First-principles data

With SevenNet-0 (machine-learned potential), we obtain for monoclinic Sr₂ZrNbO₆ (C2/m) an enthalpy of formation of -3.00 eV/atom.

Calculations on Pd2GeSi (P21) with PBEsol yield an enthalpy of formation of -0.44 eV/atom.

With PBE, we obtain for 10H-ZnS (ε_biax = +1% in the (101̄0) plane) a theoretical bandgap of 1.92 eV. In experiments on unstrained ZnS (sphalerite, F-43m), the band gap is 3.6 eV.

Calculations on Sr2MnS4 (I4/mmm) with PET-OMat-S (machine-learned potential) yield an average volume per atom of 22.9 Å^3/atom.

Calculations on monoclinic Te₂As₂S (C2/m) with PBE+D3(BJ) yield a theoretical bandgap of 0.15 eV.

Calculations on tetragonal Sn₂HfRuO₆ (P4/mmm) with revPBE yield a net magnetization of 0.13 μ_B/atom.

With PBE, we obtain for tetragonal SrWO₄ (I4₁/amd) (keeping the CaWO₄ lattice) an average nearest-neighbor distance ⟨dNN⟩ of 1.880 Å and a mean distance d_avg of the 8 nearest atoms from the Sr site of 2.528 Å.

Calculations on rock-salt TlI with r2SCAN yield a one-third of the trace of the high-frequency dielectric tensor of 5.300, a polarization-averaged long-wavelength refractive index of 2.302 and an optical anisotropy Δn (ne − no) of 0.000. Experiment gives TlI (Cmcm) an electronic permittivity of 7.7 (square of refractive index, labelled sodium D line) and a refractive index of 2.72 (at 650 nm, 298 K).

Calculations on monoclinic CrMo₃O₁₂ (Pm) with LDA+U yield an electron effective mass of 1.26 m_e.

Calculations on trigonal Mg₃S₂Se (P3m1) (at 3 GPa) with PBEsol+U yield an average volume per atom of 22.5 Å^3/atom.

With BLYP, we obtain for an atomically thin sheet of BiSc₅Se₂Te₇ a directional harmonic mean hole mass ⟨1/mh*⟩⁻¹ of 0.324 m_e.

Calculations on cubic LaAlO3 (Pm-3m) (+1.12% shear strain between [001] and [110]) with PET-MAD-S 1.6 (machine-learned potential) (remark: without LO-TO splitting) yield a highest optical phonon frequency at Γ of 657 cm-1.

With HSE03, we obtain for a sheet of SnGePCl an electron affinity χ of 4.27 eV.

With PBE0@PBE, we obtain for M'-YTaO4 (P2/c) (at 2.5 GPa) a theoretical minimum direct band gap of 7.039 eV. When YTaO4 (C2/c) at ambient pressure is measured, the band gap is 5.0 eV (transmittance).

Calculations on SnSi2Ge3 (Cc) (-1.5% biaxial strain in the (001) plane) with r2SCAN yield a maximum distance from Sn to its first-shell neighbors of 2.607 Å and a perpendicular strain ε⊥ along the (001) normal of 0.577 %.

With PBEsol, we obtain for Cr3Si-type Nb₃Si (remark: doubtful: it includes the strain energy of another functional's geometry) an enthalpy of formation of -0.42 eV/atom.